First-principles data

[r2SCAN] Ir5TiMg2B2 (P4/mbm): magnetic moment per atom = 0.0 μ_B/atom
[HSE06] lithium tungstate-IV (C2/c): calculated bandgap = 5.2 eV [experiment: Li2WO4 (R-3): optical gap 3.5 eV (indirect-transition Tauc fit, Kubelka-Munk Tauc plot)]
[phonons alone in PBEsol, at 300 K] Pt4BeZn2 (P4/mmm): electron mean free path λ (300 K) = 26.1 nm
[r²SCAN+D4] α-MoO3 (Pnma): mean atomic volume = 13 A^3/atom [experiment: volume 12.68 Å³/atom (293 K, diffraction)]
[PBEsol] In2Tl2Sr (I4/mmm): ΔHf = -0.2 eV atom⁻¹
[r²SCAN+rVV10] ThTe2Se (Cmcm): α_sol (flat surface) = 47 %, localized surface plasmon resonance quality factor −ε1/ε2 at 1550 nm = 2.09, 1550 nm reflectivity = 69 %, polarization contrast in reflectance at 1550 nm = 66 points
[r²SCAN with independent particles and r²SCAN's gap, at 2000 nm] PdNa2Se2 (Cmc2_1), gap: own, wavelength: 2000, thickness: 500: index of refraction at 2000 nm = 2.94, birefringence at 2000 nm = 0.906
[r²SCAN+rVV10 with independent particles and HSE06's gap, where absorption reaches 1 per μm] silver tetrachloropalladate (P4/mmm) (remark: by direct transitions alone, 1.13 eV above the indirect gap): photon energy at which the absorption coefficient reaches 1 μm⁻¹ = 3.13 eV
[r2SCAN] Sn3BeBa (Pm-3m): mean atomic volume = 27 A^3/atom
[HSE06] In2C3N6 (C2/m): ΔHf = 0.1 eV atom⁻¹
[r²SCAN+D4] molybdenum oxytetrachloride (I4): volumetric mass density = 2.96 g/cm^3, decomposition energy (negative if stable) = -40 meV/atom
[HSE06] zircon thorium germanate: calculated Eg^dir = 5.94 eV